Simulation summary

Formula & Space group & Theory & Atomic volume [Å³ per atom] & lab value \\
\hline
monoclinic AuIn$_6$Bi$_2$ & P2/m & r2SCAN+rVV10 & 29 & - \\
tetragonal Y$_2$AgAu$_3$Zn$_4$ & P$\bar{4}$m2 & r2SCAN & 19 & - \\
Tl5AsBr8 & F-43m & r2SCAN+rVV10 & 40 & - \\
orthorhombic Nb$_4$Mo$_{11}$B$_{20}$ & Immm & r2SCAN & 10 & - \\
Sc7Cu2Te2 & Imm2 & r2SCAN & 22 & - \\
Y2IrCu3Ga4 & P-4m2 & r2SCAN & 17 & - \\
triclinic C$_{13}$H$_{15}$N$_3$O$_2$ & P$\bar{1}$ & r2SCAN+rVV10 & 9 & - \\
rhombohedral C$_{12}$H$_{18}$S$_6$ & R$\bar{3}$ & r2SCAN+rVV10 & 10 & volume = 10.79 Å³/atom (120 K, diffraction) \\
tetragonal BaCoPdSb$_2$ & P4/nmm & r2SCAN & 24 & - \\
orthorhombic CuAlSnSe$_4$ & Imma & r2SCAN & 22 & - \\
monoclinic K$_2$CrSnF$_6$ & C2/m & r2SCAN+U & 17 & - \\
rhombohedral Zn$_6$Ga$_8$Sn & R$\bar{3}$ & r2SCAN & 18 & - \\
monoclinic ZrTi$_2$Se$_6$ & C2/m & r2SCAN+rVV10 & 24 & - \\
SrMnGe & P4/nmm & r2SCAN+rVV10 & 24 & volume = 24.26 Å³/atom (diffraction) \\
spinel manganese(IV) oxide & - & r2SCAN+U & 11 & MnO2 (P42/mnm): volume = 9.25 Å³/atom (diffraction) \\
triclinic Rb$_2$PaNp$_3$O$_{12}$ & P$\bar{1}$ & r2SCAN+U & 20 & - \\
ScZr11 & P6/mmm & r2SCAN & 23 & - \\
tetragonal YHfCu & I4/mmm & r2SCAN & 22 & - \\
tetragonal ScNi$_2$Sn$_3$ & I4/mmm & r2SCAN & 20 & - \\
cubic Ra$_2$EuWO$_6$ & Fm$\bar{3}$m & r2SCAN & 16 & - \\
monoclinic PbP$_2$O$_7$ & P2$_1$ & r2SCAN & 14 & - \\
PbCdI2Br2 & C2/m & r2SCAN+rVV10 & 36 & - \\
tetragonal YSc$_3$Ga$_4$ & P4/mmm & r2SCAN & 20 & - \\
monoclinic Na$_2$Fe(CO$_3$)(SO$_4$) & P2$_1$/m & r2SCAN+U & 13 & - \\
BaCeCuS4 & P21/m & r2SCAN & 23 & - \\
monoclinic PrPm$_2$In$_3$Te$_6$ & C2/m & r2SCAN+rVV10 & 35 & - \\
La2Ru2B2C & C2/m & r2SCAN & 17 & - \\
monoclinic KLiCuBr$_3$ & C2/m & r2SCAN+rVV10 & 28 & - \\
Cs₂NaPuBr₆ & Fm3̄m & r2SCAN+U & 38 & - \\
triclinic C$_{19}$H$_{15}$BINO$_2$ & P$\bar{1}$ & r2SCAN+rVV10 & 10 & - \\
monoclinic Fe$_7$Al$_3$ & C2/m & r2SCAN & 12 & - \\
tetragonal MnPd$_5$Ge & P4/mmm & r2SCAN & 16 & - \\